DFT results

AgMg2InO4(11-21) surface (P-3m1, trigonal) by r2SCAN -> surface energy 1.45 J/m2
Zn2As2O7 (C2/c) by HSE06 -> calculated least direct gap 4.17 eV, calculated band gap with spin-orbit coupling 4.17 eV
Rb2Ca8Si3As2 (R-3m) by r2SCAN -> mean surface energy of the equilibrium shape 0.17 J/m², share of the equilibrium shape on its main form of face 73 %, flatness of the equilibrium shape 5.33, elongation of the equilibrium shape 1, sphericity of the equilibrium shape 0.58, formation energy of a 5 nm particle -0.635 eV per atom
ScGe2Te2 (R-3m, rhombohedral) by PBEsol -> calculated band gap 0.00 eV
CdIn2SnN4 (I-42m, tetragonal) by r2SCAN+rVV10 (remark: with spin-orbit coupling) -> energy above competing phases 52 meV/atom
YSe (P63/mmc, hexagonal) by r2SCAN -> formation energy -2.01 eV/atom
Pb21RhV6O28(PO4)7 (R3, rhombohedral) by r2SCAN+rVV10 -> density 7.54 g/cm³, energy above competing phases 43 meV/atom, cohesive energy 5.11 eV/atom
LaFe2Si2 (I4/mmm, tetragonal) by r2SCAN -> volume 17.1 Å³/atom
CaSc2O3F(001) surface (Cmcm, orthorhombic) by PBEsol -> surface energy 0.87 J/m2
Lu3CuSiSe7 (P63), (10-11) surface by r2SCAN (remark: perhaps lowered by a distortion) -> surface energy 0.60 J/m2
Sc2HgB3(0001) surface (P-3m1, trigonal) by r2SCAN+rVV10 -> surface energy 0.99 J/m2
VSiO(PO4)2 (P-1, triclinic) by r2SCAN -> volume 13.9 Å³/atom; vs observed: VSiO(PO4)2 (P4/ncc): volume 12.02 Å³/atom (diffraction)